Simulation summary

Task: estimate the PBEsol result for intermetallic NbCoNiAl in P-43m.
Answer: density 7.654 g/cm^3, avg. NN distance rNN 2.548 Å and a-axis lattice constant 5.907 Å

Task: estimate the PET-OMAD-S+D3(BJ) (machine-learned potential) result for γ-InSe in R3m (-1% uniaxial strain along [1-100]).
Answer: strain energy 0.513 meV/atom and uniaxial stress σ (positive in tension) -0.602 GPa

Q: What does r2SCAN give for Fe5Sn in Cmmm?
A: The density is 8.283 g/cm^3, the avg. NN distance rNN is 2.520 Å, the a-axis lattice constant is 4.104 Å, the unit-cell parameter b is 12.07 Å, the unit-cell parameter c is 3.221 Å and the average distance from the Sn site to its 14 nearest neighbors is 2.789 Å.

Q: What does HSEsol give for SrAu2Ga2 in Fddd (on the lattice of SrRh2Ga2)?
A: The N(E) within ~0.2 eV of EF is 0.385 states/eV per atom.

Q: What does r2SCAN give for Cu3Ga3SiSe8 in P-4?
A: The computed E_gap is 1.21 eV.

Task: estimate the PET-MAD-S 1.6 (machine-learned potential) result for intermetallic Ba5SrLa2Cd8 in I4/mmm.
Answer: c44 19.42 GPa, polycrystalline Poisson's ratio ν (Hill average) 0.288, polycrystalline P-wave velocity 2.887 km s⁻¹, shear sound speed (polycrystalline) 1.574 km s⁻¹ and elastic-constant Debye temperature TD 160.3 K

Q: What does HSE06 give for Pb2CdSnTe4 in Cmme?
A: The N(E) within ~0.4 eV of EF is 0.042 states/eV per atom.

Task: estimate the r2SCAN result for L12 PdCu3 (under uniaxial strain of -1.5% in the [110] direction).
Answer: density 9.973 g/cm^3, avg. NN distance rNN 2.561 Å, shortest Pd–neighbor distance in the first coordination shell 2.561 Å, longest center-to-vertex distance in the Pd coordination polyhedron 2.603 Å and average transverse strain 0.497 %

Task: estimate the r2SCAN result for Ti2TaCu6 in P6/mmm (at 4.5 GPa).
Answer: relative change in volume ΔV/V0 -2.585 %

Task: estimate the rVV10 result for C6H12N2S4 in P-1 (at 1 GPa).
Answer: frequency of the lowest Γ-point optical mode (negative values denote imaginary frequencies) 75.93 cm^-1

Q: What does r2SCAN give for ordered In0.75Al0.25Sb in C2/m (C2/m chemical order, 46% hetero-pairs) (remark: doubtful: it includes the strain energy of another functional's geometry)?
A: The energy relative to the C2/m ordering with 42% unlike pairs is 9.882 meV/atom.

Task: estimate the GFN1-xTB (tight binding) result for Ga2PAs in P-4m2.
Answer: cell volume per atom 23.2 Å3/atom

Task: estimate the r2SCAN result for NpP in Fm-3m.
Answer: formation energy from the elements -1.44 eV per atom

When CeRu2CP (Cmcm) is measured, a = 3.89 Å (on the paper's own axes).
Q: What does r2SCAN give for CeRu2CP in Cmcm (+0.75% equibiaxial strain in (001))?
A: The a-axis lattice constant is 3.890 Å, the unit-cell parameter b is 11.12 Å, the unit-cell parameter c is 6.993 Å, the density is 8.463 g/cm^3, the avg. NN distance rNN is 2.148 Å and the shortest Ce–neighbor distance in the first coordination shell is 2.673 Å.

Q: What does HSE03 give for intermetallic MnNi4Au in P-1 (in the MnPd4Au lattice)?
A: The N(E) within ~0.4 eV of EF is 0.355 states/eV per atom, the spin polarization around the Fermi energy is -17.79 % and the maximum site-projected spin moment is 4.533 μ_B.

Q: What does PET-OMat-S (machine-learned potential) give for Al6BAs7 in R3m (+1.5% equibiaxial strain in (0001))?
A: The cell volume per atom is 22.7 Å3/atom.

Q: What does HSE06 give for intermetallic CoLi7 in Fm-3m (remark: not the ground state)?
A: The N(E) within ~0.2 eV of EF is 0.388 states/eV per atom, the spin polarization around the Fermi energy is -1.15 % and the maximum site-projected spin moment is 2.073 μ_B.

Task: estimate the HSE06 result for ordered Mg0.25Zn0.75Po in P-43m.
Answer: c44 21.58 GPa, polycrystalline Poisson's ratio ν (Hill average) 0.311, polycrystalline P-wave velocity 3.011 km s⁻¹, shear sound speed (polycrystalline) 1.577 km s⁻¹ and elastic-constant Debye temperature TD 163.3 K

Q: What does LDA give for Mo2AuSe4 (molybdenum gold selenide) in Fd-3m (remark: not the ground state)?
A: The magnetic moment per atom is 0.13 μB per atom.

Q: What does MACE-MPA-0+D3(BJ) (machine-learned potential) give for W3MoS8 in Imm2 (at 2 GPa)?
A: The cell volume per atom is 17.3 Å3/atom.

Task: estimate the PET-OMAD-S (machine-learned potential) result for intermetallic La2HfScGa4 in P4/mmm.
Answer: c11 119.7 GPa, c12 22.50 GPa, c13 75.54 GPa, c33 93.60 GPa and c44 44.70 GPa

Task: estimate the r2SCAN result for Sr2LuO3F in P4/nmm.
Answer: conduction-band effective mass 0.44 m₀

Q: What does PBEsol give for CdPd2Zn in Fm-3m?
A: The cell volume per atom is 15.2 Å3/atom.

Q: What does HSE06+BSE give for CSe2 in R-3c (at 1 GPa)?
A: The lowest direct exciton binding energy is 1.417 eV.

Task: estimate the HSE06 result for PbNiC2O6 in R-3m (at 2.5 GPa).
Answer: cell volume per atom 11.4 Å3/atom

Task: estimate the MACE-MPA-0 (machine-learned potential) result for Cs5CoSeO2 in P4/mmm (remark: without LO-TO splitting).
Answer: highest-frequency Γ mode without LO–TO splitting 648 cm^-1

Q: What does SevenNet-0 (machine-learned potential) give for intermetallic NbRu2Ni3Al4 in P4mm?
A: The bulk modulus B is 194 GPa.

Task: estimate the PBEsol result for CdHg3BeTe5 (cadmium mercury beryllium telluride) in R3m.
Answer: computed E_gap 0.00 eV

Q: What does r2SCAN give for NbMnFeGa in P-43m?
A: The density is 7.880 g/cm^3, the avg. NN distance rNN is 2.626 Å, the a-axis lattice constant is 6.131 Å and the average distance from the Nb site to its 8 nearest neighbors is 2.655 Å.

Task: estimate the PBEsol result for ordered In0.8Ga0.2Sb in I-4.
Answer: formation energy from the elements -0.08 eV per atom

Task: estimate the HSE06 result for GaBr2 in C2/m.
Answer: computed E_gap 3.39 eV

Q: What does rVV10 give for tungstenite (WS2) in P6_3/mmc ([1-100], [0001] shear strain component = +3.6%)?
A: The strain energy is 1.038 meV/atom and the shearing stress (τ) is 0.472 GPa.